Formula, Symmetry, Functional, Remark, Result, measured
Li2WO3(TeO3), R3, HSE06 hybrid DFT, -, calculated smallest direct gap 4.61 eV, -
SrPtBe, P213, "a learned potential, harmonic, on a structure that the potential relaxed and DFT didn't", -, "lowest zone-center optical phonon frequency (MLIP, imaginary shown as negative) 44 cm-1; ML-potential frequency of the top Gamma-point phonon excluding the LO shift 476 cm-1; MLIP-predicted frequency of the softest cell-doubling mode (negative for an unstable mode) 31 cm-1; largest imaginary phonon frequency from a machine-learning potential (given as negative, 0 if none) 0 cm-1; maximum phonon frequency (machine-learning potential) 479 cm-1; average vibrational frequency calculated with a machine-learned force field 194 cm-1", -
ZrCl3, P63/mcm, rVV10, -, calculated density 3.12 g/cm³; Fermi-level density of states 0.37 per eV per atom, ZrCl3 (hexagonal): density = 3 g/cm³
SrHg2F4, R-3m, r2SCAN meta-GGA, -, calculated density 7.15 g/cm³; energy relative to competing phases 57 meV atom⁻¹; cohesive energy 3.43 eV per atom, -
MgPdSi, "F-43m, No. 216", r2SCAN meta-GGA, -, net spin moment 0.00 μB/atom, -
Sc2PtAg, "Fm-3m, No. 225", DFT (PBEsol), -, E_f -0.78 eV per atom, -
PdPtSe2, "Pmmm, No. 47", HSE06 hybrid DFT, -, calculated band gap 0.12 eV, -
CaPtAl, "Pnma, No. 62", r2SCAN meta-GGA, -, volume 19.9 Å3/atom, "volume = 19.82 Å³/atom (293 K, diffraction)"
LiAgBeF4, I-4, "an independent-particle absorption spectrum (r²SCAN+rVV10, shifted to HSE06's gap)", "by direct transitions alone, 0.69 eV above the indirect gap", E(α = 1 μm⁻¹) 5.65 eV, -
AgSeS, "Pmn2_1, No. 31", r2SCAN meta-GGA, -, volume 21.8 Å3/atom, -
SrSnS3, "Pnma, No. 62", HSE06 hybrid DFT, -, calculated smallest direct gap 1.93 eV; calculated band gap including spin-orbit coupling 1.61 eV, -
BaPdAs2, Cmcm, r2SCAN meta-GGA, -, planar-surface αs 46 %; −ε′/ε″ (633 nm) 0.19; 633 nm reflectivity 53 %; light transmittance τv of a layer of thickness 10 nm under daylight illumination 46 %; difference in %R between polarizations (λ = 633 nm) 26 points; mean interband contribution to Im ε between 800 and 2500 nm 24.3, -
Li2TiWO6, "R3, No. 146", r2SCAN meta-GGA, without LO-TO splitting, highest-frequency Γ mode without LO–TO splitting 846 cm-1, -
LiSb, "P4/mmm, No. 123", "phonons alone in r²SCAN, at 300 K", -, mean free path of conduction electrons at 300 K with the r2SCAN meta-GGA 7.8 nm, -
TiNb2Sn, "P4_2/mmc, No. 131", r2SCAN meta-GGA, -, E_f -0.25 eV per atom, -
Li2Mg4Hf9N14, "R-3m, No. 166", "r²SCAN+rVV10, for the best-conducting or the mean polarisation", above a zero of ε1 at 0.41 eV that is too damped to count, lowest plasmon resonance energy (max-conductivity or avg. polarization) 21.15 eV, -
Mo3O6(BO3)2, "Cm, No. 8", r2SCAN meta-GGA, -, volume 14.0 Å3/atom, -
ZrRuAs, "P-62m, No. 189", r2SCAN meta-GGA, -, ħω_p (r²SCAN) 2.89 eV; r2SCAN resistivity of a square wire of width 8 nm at 300 K 110.8 micro-ohm cm; phonon-limited resistivity at 77 K from the Ziman formula (r2SCAN) 45.04 micro-ohm cm; temperature coefficient of the phonon-limited resistivity at 300 K in r2SCAN 0.35 % per K; Drude mean free time of electrons at 300 K from the r2SCAN functional 2.5 fs; maximum-to-minimum directional resistivity ratio 5.38, -
Cs2NaSb, "P6_3/mmc, No. 194", r2SCAN meta-GGA, -, net spin moment 0.00 μB/atom, -
lithium zirconium chloride, "R-3, No. 148", r²SCAN+D4, -, E_f -2.16 eV per atom, -
TiTeS, "P3m1, No. 156", r²SCAN+D4, -, E_f -1.19 eV per atom, -
RbP, P212121, r2SCAN meta-GGA, -, net spin moment 0.00 μB/atom, -
CsTlF3, "C2/m, No. 12", r²SCAN+rVV10, -, calculated density 6.17 g/cm³; energy relative to competing phases 0 meV atom⁻¹; cohesive energy 3.64 eV per atom, -
wurtzite zinc telluride, -, r2SCAN meta-GGA, -, "electron density-of-states effective mass 0.116 m0; effective electron mass mn* in the direction of lowest mass 0.10 m0; m*e along the heaviest axis 0.13 m0; energy separation to the next conduction band at the CBM 0.22 eV; m*_DOS,h 1.21 m0; mh* along the lightest direction 0.678 m0", "ZnTe (F-43m): electron mass = 0.124 m_e (conduction band edge), hole mass = 0.6 m_e (300 K)"